Computed values

Ga2NP in Cm | r²SCAN (remark: doubtful: it includes the strain energy of another functional's geometry) | E_form: -0.4 eV per atom
L10 AuNi | PBE | near-Fermi-level density of states (DOS, window half-width ≈ 0.2 eV): 1.315 states/eV per atom | electron spin polarization in an energy window around E_F: -66.71 % | G_VRH: 29.54 GPa | VRH-averaged elastic modulus E: 83.48 GPa | elastic modulus C11: 172.8 GPa | elastic modulus C12: 151.4 GPa; vs measured: AuNi (alloy, Fm-3m): Young's modulus = 101 GPa (compression test)